Simulation summary

Within r²SCAN+rVV10, L21 MnCo₂Al is found to have a net spin moment of 1.04 μB/atom. Experimentally, it has a saturation moment per atom of 0.99 μB (polycrystal, 5 K, SQUID magnetometry).
barium iron tantalate (Ba₂FeTaO₆) [P4/mmm] was studied in r²SCAN+rVV10 (remark: not the ground state), where its net spin moment equals 0.47 μB/atom.
Within r2SCAN meta-GGA, Ti₂Co₄InAl [P4/mmm] (remark: doubtful) is found to have a net spin moment of 0.25 μB/atom.
Within HSE06 hybrid DFT, BaVSe2H [P4/mmm] (remark: not the ground state) is found to have a net spin moment of 0.00 μB/atom.
L12 VPd₃ ((001) biaxial strain, ε = +1%) was studied in rSCAN (remark: doubtful: the cells may be in different spin or electronic states, so their differences needn't come from the stated change), where its net spin moment equals 0.36 μB/atom.
Within revTPSS, Cs₂LiCrH₆ [P3̄m1] (antiferromagnetic order between adjacent (101̄1) planes) is found to have a net spin moment of 0.00 μB/atom.
CaFeIrGe₂ [F222] (I4̄m2-ordered) was studied in HSE06 hybrid DFT, where its net spin moment equals 0.64 μB/atom.
Fe₃CoMnNi [P4mm] ((001) biaxial strain, ε = -0.8%) was studied in DFT (PBEsol), where its net spin moment equals 1.80 μB/atom.
Within r2SCAN meta-GGA, Lu5FeAg4 [P4/mmm] is found to have a net spin moment of 0.13 μB/atom.
Within rev-vdW-DF2, Re₂VS₄Te₂ [P3m1] is found to have a net spin moment of 0.09 μB/atom.
Sr₂Fe₃O₅ [Cmmm] (ferromagnetic) was studied in HSE06 hybrid DFT, where its net spin moment equals 1.20 μB/atom.
Within optB88-vdW, Ca₂FeO₃Cl [P4/nmm] is found to have a net spin moment of 0.60 μB/atom.